DFT-PBE run on tungsten molybdenum oxide (WMoO6) (P4/nmm, tetragonal), vanadium incorporated on the Mo sublattice, 1 out of 4 finished: calculated highest occupied to lowest unoccupied eigenvalue gap = 0.000 eV
DFT-PBEsol run on silver gold fluoride (AgAuF4) (I4/mcm, tetragonal) finished: volume = 14.5 Å³/atom [experiment: volume = 15.12 Å³/atom (diffraction)]
DFT-HSE06 run on α-FeO4S finished: calculated band gap E_g = 3.87 eV
DFT-PBEsol run on Ag4Ge2Mg2S3Te5 (P1, triclinic) finished: D_calc = 5.184 g/cm3, mean nearest-neighbour (NN) spacing = 2.453 Å, unit-cell parameter a = 7.166 Å, lattice parameter b = 7.196 Å, length of lattice vector c = 8.774 Å, mean S–neighbor distance (4 nearest neighbors) = 2.509 Å